First-principles data

At the r2SCAN level, CsRbBr2 in P-3m1 (2 + 2 superlattice) shows a static relative permittivity of 5.0.

At the PBEsol level, LiNaMoO<sub>4</sub> in I-4 shows a static relative permittivity of 4.8.

According to PBEsol, SiO<sub>2</sub> (silicon dioxide) in Cc has a static relative permittivity of 4.0. In experiments on SiO2 (amorphous, silica glass), the static permittivity is 3.8 (298 K).

According to PBEsol, Ga<sub>4</sub>CO<sub>4</sub> in I-4 (ε_[110] = +1%, uniaxial) has a static relative permittivity of 8.3.

At the PBEsol level, MgZn<sub>5</sub>O<sub>6</sub> in P-3m1 (P = 3 GPa) shows a static relative permittivity of 21.0.

According to PBEsol, CaHOF in R3m has a static relative permittivity of 5.7.

At the PBEsol level, Na<sub>2</sub>YBiTe<sub>4</sub> in P2/m ((100) in-plane biaxial strain of -1%) shows a static relative permittivity of 22.9.

According to PBEsol, chalcopyrite zinc silicon nitride ((001) in-plane biaxial strain of +2.4%) has a static relative permittivity of 10.1.

At the PBEsol level, Li2BeSnS4 in I-4 shows a static relative permittivity of 8.0.

According to PBEsol, ordered CsLi<sub>2</sub>As<sub>0.5</sub>Sb<sub>0.5</sub> in Pmm2 (remark: doubtful) has a static relative permittivity of 12.3.

According to PBEsol, Mg<sub>2</sub>V<sub>2</sub>O<sub>7</sub> (magnesium pyrovanadate) in C2/m ((100) in-plane biaxial strain of -1%) has a static relative permittivity of 63.6. When unstrained Mg2V2O7 (P-1) is measured, the static permittivity is 10.5 (polycrystal, microwave dielectric measurement).

At the r2SCAN level, Rb<sub>2</sub>TeBr<sub>6</sub> (rubidium hexabromotellurate) in I4/m shows a static relative permittivity of 8.3.

According to r2SCAN, GaS (gallium(II) sulfide) in Pnnm has a static relative permittivity of 10.2. In experiments on GaS (P63/mmc), the static permittivity is 8.63 (average over crystal directions).

At the PBEsol level, SrMg2Ti2O7 in Imm2 (-3% uniaxial strain along [100], other dimensions held) shows a static relative permittivity of 56.9.

According to r2SCAN, ordered BaTe<sub>0.75</sub>Se<sub>0.25</sub> in Pm-3m has a static relative permittivity of 14.0.

At the r2SCAN level, AgGaSTe in Cc (remark: doubtful) shows a static relative permittivity of 11.0.

At the PBEsol level, CsGaTe2 in C2/c (on the lattice of CsGaSe2) (remark: doubtful) shows a static relative permittivity of 10.6.

According to r2SCAN+D3(BJ)-ATM, Sr<sub>2</sub>GaNbO<sub>6</sub> in Fm-3m has a static relative permittivity of 33.1.

At the PBEsol level, Cs2NaRhF6 in Fm-3m, no. 225 (+4.5% biaxial strain in the (001) plane, other dimensions held) shows a static relative permittivity of 12.3.

At the PBEsol level, ordered SrSe<sub>0.2</sub>S<sub>0.6</sub>Te<sub>0.2</sub> in Cm shows a static relative permittivity of 12.9.

At the PBEsol level, ordered Cs<sub>0.5</sub>Na<sub>0.5</sub>GeH<sub>3</sub> in Pm shows a static relative permittivity of 9.7.

According to r2SCAN, Mg2ZnSSe2 in Imm2 has a static relative permittivity of 7.5.

According to PBEsol, NaBeAs in P-6m2 (remark: doubtful) has a static relative permittivity of 11.6.

According to r2SCAN, enargite-type copper thiophosphate ((001) in-plane biaxial strain of +0.8%) has a static relative permittivity of 10.0.